According to hybrid DFT (HSE06), the (101) facet of Hf4GeSi (P4/mcc, no. 124) (10.2 Å film) has a workfunction of 3.44 eV. At the DFT (PBEsol) level, TiScMgS4 (Imma, no. 74) shows an average DOS within approximately ±0.4 eV of the Fermi level of 0.481 states/eV per atom, a spin polarization near the Fermi level of 43.10 % and a largest on-site spin moment of 0.550 μ_B. At the DFT (r2SCAN) level, the (010) facet of In5ZnPd6 (C2/m, no. 12) (20.5 Å film) shows a surface energy per unit area of 0.85 J m⁻². At the hybrid DFT (HSE06) level, the (110) facet of SnVTi2 (P4/mmm, no. 123) (7.0 Å film) shows an average DOS within approximately ±0.2 eV of the Fermi level of 0.721 states/eV per atom. At the hybrid DFT (HSE06) level, Sc3AsS2 (P-3m1, no. 164) shows an average DOS within approximately ±0.4 eV of the Fermi level of 0.351 states/eV per atom. According to EV93, Ba2PN3 (P-1) (remark: doubtful) has a hole effective mass m_h* harmonically averaged over directions of 1.972 m0. At the MACE-MPA-0 (machine-learned potential) level, AlBP2 (Pmn21) shows a formation enthalpy of -0.25 eV atom⁻¹. According to DFT (PBEsol), YC (C2/m) has a theoretical VBM–CBM gap of 0.00 eV. In experiments on Co5Ba5O14 (P-3m1), a = 5.645, c = 11.922 Å (X-ray and neutron diffraction). At the DFT (r2SCAN) level, Co5Ba5O14 (P-3m1, no. 164) shows an a-axis length of 5.645 Å and a length of lattice vector c of 11.86 Å. At the BEEF-vdW level, a neutral C vacancy (site 1 of 3) in ZrTi7C4 (Pm) (36-atom cell) shows an average DOS within approximately ±0.4 eV of the Fermi level of 0.749 states/eV per atom. At the hybrid DFT (HSE06) level, Se_P (site 5 of 5) in Al6P5Sb (P3m1, no. 156) (1 in 15) shows a theoretical widest gap in the density of states around E_F of 0.520 eV and a theoretical HOMO-LUMO gap of 0.000 eV. At the DFT (PBEsol) level, AgCuAu2S8 (P2, no. 3) shows a reflectance at 589 nm of 32.37 %, a k (589 nm) of 1.504, an optical constant n at 193 nm of 1.867 and a k (193 nm) of 1.721. According to DFT (r2SCAN), the (010) surface of Rb4Hg2O (C2/m) (4.2 Å film) has an average DOS within approximately ±0.2 eV of the Fermi level of 0.637 states/eV per atom. According to HSEsol, the (101) facet of Al5Sc4Mg (P4/mmm, no. 123) (12.5 Å film) has an average DOS within approximately ±0.2 eV of the Fermi level of 0.452 states/eV per atom. According to DFT (PBEsol), a neutral Sr-on-Au antisite in SrPd3Au2 (P6/mmm) (36-atom cell, from the pure elements) has a formation energy of 0.11 eV. According to DFT (PBEsol), SnNbTi2 (P4/mmm, no. 123) has an average DOS within approximately ±0.4 eV of the Fermi level of 0.847 states/eV per atom. At the hybrid DFT (HSE06) level, Sc_Ta in MoTaN (P4/nmm, no. 129) (1 in 8) shows a substitution energy of -1.59 eV. According to AM05, In_Mg in RhMgSb (F-43m, no. 216) (1 in 8) (remark: doubtful: it includes the strain energy of another functional's geometry) has a substitution energy of 0.32 eV. According to HISS, the (10-11) facet of magnesium zirconium trioxide (MgZrO3) (R-3, no. 148) (8.8 Å film) has a theoretical VBM–CBM gap of 6.09 eV. According to optB86b-vdW, Co_Li (site 1 of 2) in BeLi2SiTe4 (I-4, no. 82) (1 in 8) has a net spin magnetization integrated over the cell of 1.999 μ_B and a largest on-site spin moment of 1.703 μ_B. According to r²SCAN+D3(BJ), the (010) surface of Ca2AgCu2 (C2/c) (11.1 Å film) has an average DOS within approximately ±0.2 eV of the Fermi level of 0.484 states/eV per atom. At the hybrid DFT (HSE06) level, an ultrathin sheet of MoSTe shows an electron affinity (EA) of 3.92 eV. According to BLYP, neutral v_Bi (6-fold site) in a sheet of dibismuth tritelluride (Bi2Te3) (30-atom cell, Bi-rich) (remark: doubtful: it includes the strain energy of another functional's geometry) has a formation energy of 2.20 eV. At the hybrid DFT (HSE06) level, Zn3MgS3Se (P3m1, no. 156) shows a theoretical VBM–CBM gap of 2.79 eV. According to DFT (r2SCAN), the (010) facet of Mo2AsS2 (P2_1/m, no. 11) (9.5 Å film) has an average nearest-neighbour interatomic distance of 2.365 Å, a film thickness measured between the outermost atomic centers of 9.005 Å and a minimum distance between any two atoms of 2.259 Å. According to mBEEF, the (010) facet of AgPtO2 (C2/m, no. 12) (7.7 Å film) has a workfunction of 5.38 eV. According to BLYP, Zn6Au2Pd (C2/m, no. 12) has an average DOS within approximately ±0.2 eV of the Fermi level of 0.208 states/eV per atom. According to DFT (r2SCAN), LiNa2PSe4 (I-4, no. 82) has a CBM effective mass of 0.74 m0. According to DFT (PBEsol), the (100) facet of Al5Fe2Ti (I4/mmm, no. 139) (9.8 Å film) has a net magnetic moment μ of 0.38 μB/atom. At the DFT (LDA) level, neutral v_Pd in Cu6Pd (R-3m, no. 166) (28-atom cell) shows an average DOS within approximately ±0.4 eV of the Fermi level of 0.308 states/eV per atom. At the DFT (PBEsol) level, AlB2-type magnesium diboride shows an average DOS within approximately ±0.4 eV of the Fermi level of 0.231 states/eV per atom. At the DFT (PBEsol) level, the (101) facet of In2BaTe4 (P4/nbm, no. 125) (5.4 Å film) shows a surface energy per unit area of 0.25 J m⁻².